DFT results

1. MgV2B6 (space group P6/mmm): PBEsol+DMFT largest lasting moment of a d shell in the paramagnet 0.135 μB, largest instantaneous moment of a d shell 1.789 μB, mass enhancement of the quasiparticles 1.201
2. C5H5NTe3 (space group P-1): rVV10 (remark: without LO-TO splitting) highest zone-center phonon frequency 3032 cm⁻¹
3. Na-Li-Ac-Bi compound NaLi2AcBi2 (space group P-3m1): B1WC calculated smallest direct gap 1.531 eV
4. SrCaTeO5 (space group Cm): MS1 (remark: doubtful: it includes the strain energy of another functional's geometry) formation energy -2.20 eV per atom
5. Cr-Pd compound CrPd3 (space group I4/mmm), under biaxial strain of -1.6% in the (001) plane: r²SCAN (remark: doubtful) volume 14.7 Å³ per atom
6. CaMg2CdTe3Se (space group Cmcm): GGA-PBEsol volume 26.3 Å³ per atom
7. CH5NSe2 (space group Pc), at 4 gigapascals: rVV10 volume 11.9 Å³ per atom
8. CsBi4Te6 (caesium bismuth telluride) (space group C2/m), under biaxial strain of +2% in the (100) plane: PET-OMAD-S (machine-learned potential) volume 37.2 Å³ per atom [experiment: unstrained CsBi4Te6 (C2/m): volume = 36.49 Å³/atom (293 K, diffraction)]